Computed values

Crystal  Space group  System  Method  Average volume per atom [A^3/atom]  experiment
Li-Ag-In-Sn compound Li₄AgInSn₂  R3̄m  -  GGA-PBE  18.6  -
Au-Ag compound AuAg₃  Cmmm  -  EAM (force field)  16.8  -
RhMn  Pm-3m  -  MACE-MPA-0 (machine-learned potential)  14.2  volume = 14.10 Å³/atom (diffraction)
ordered In₀.₄Ga₀.₂Al₀.₄Sb  Cm  -1.5% biaxial strain in the (001) plane  vdW-DF2  35.3  -
barium tantalum oxide (BaTaO₃)  Pm3̄m  -  GGA-PBEsol  13.5  -
SnGeSi4  P3m1  +0.75% uniaxial strain along [1-100]  GGA-PBE  23.4  -
HfPtS4  P2/m  +1% uniaxial strain along [100]  PBE+D3(BJ)  19.9  -
Sn2GeSi  R3m  -  GGA-PBE  29.3  -
ordered Mg₀.₇₅Zn₀.₂₅O  P6̄m2  -  PBE+D4  11.3  -
ruthenium silicide (RuSi₂)  Fm3̄m  -  vdW-DF-cx  15.3  -
strontium ruthenium tin oxide (Sr₂RuSnO₆)  P4/mmm  -  GGA-PBEsol  12.7  -
calcium bromide (CaBr₂)  P3̄m1  -  PBE+D3(BJ)  32.0  CaBr2 (Pnnm): volume = 32.74 Å³/atom (diffraction)